Calculated properties

formula	space group	system	theory	remark	calculated bandgap energy [eV]	observed
rock-salt PbSe	Fm-3m	-	HSE06	-	0.68	band gap 0.28 eV (cubic)
ordered In0.6Ga0.4N	Cm, #8	-	HSE06@PBE	-	1.12	-
Cd2AsBr	P3m1, #156	-	r²SCAN+D3(BJ)	-	0.00	-
BaFe2S3	Cmcm, #63	+0.75% [100] uniaxial strain	PBE	doubtful	0.00	unstrained BaFe2S3 (Cmcm): band gap 0.16 eV (Arrhenius fit of resistivity)
zinc silicon nitride (ZnSiN2)	P3m1, #156	-	PBE	-	0.61	-
Pb4SnTe5	C2/m, #12	-	mBJ	-	0.85	Pb0.8Sn0.2Te (alloy, Fm-3m): band gap 0.21 eV (300 K, p-type, electrolyte contact, near-surface region, capacitance-voltage extrapolation)
YScGaN3	P3m1	+1% uniaxial strain along [11-20]	PBEsol	-	0.72	-
ordered Ge0.75Si0.25	R3m, #160	-	HSEsol	-	0.92	-
aluminium niobate (AlNbO4)	P-4m2, #115	at 5 GPa	HSE06@PBE	-	4.37	-
Li2BiNbO6	R3	-1.5% biaxial strain in the (0001) plane, other dimensions held	PBEsol	-	1.62	-
lithium hydrogen sulfide (LiHS)	Pmc21, #26	-3% [010] uniaxial strain	HSE06@PBE	-	4.60	-
tungstic oxide (WO3)	P-421m, #113	-	HSE06@PBE	-	2.71	WO3 (P21/c): band gap 2.7 eV (indirect)
ordered Cd0.5Zn0.5WO4	P2, #3	-	HSE06@PBE	-	4.68	-
Pd2GeSi	Pmn21	-3% biaxial strain in the (010) plane, other dimensions held	PBE	-	0.00	-
GePtS2Se2	P3m1	-	PBE+rVV10L	-	0.00	-
Zr3Mg	Pm-3n, #223	-	revPBE	-	0.00	-
ordered In0.5Ga0.5S	P-6m2, #187	-	GW (G₀W₀@PBEsol)	-	1.90	-
Ga3Al2N2Sb3	Imm2, #44	-	r2SCAN	-	0.00	-
Cu2CdSn	P-6m2, #187	under biaxial strain of -1.2% in the (11-20) plane	PW91	-	0.00	-
ordered Si0.5Ge0.5NF	Cmmm, #65	at 4.5 GPa	PBE+D3(BJ)	-	1.36	-
molybdenum sulfoselenide (MoSeS)	C2/m, #12	under biaxial strain of +1% in the (100) plane	PBE+D3(BJ)	-	0.73	MoSeS (P3m1): optical gap 1.68 eV (film, 1 layer, photoluminescence)
Co5Pt2Cu	P3m1, #156	-	PBE	-	0.00	-
Ag2Se	P212121	-	PBEsol	-	0.00	band gap 0.07 eV (approximate)
KH3F4	R-3c, #167	+1.5% [1-100] uniaxial strain	HSE06@PBE	-	9.57	-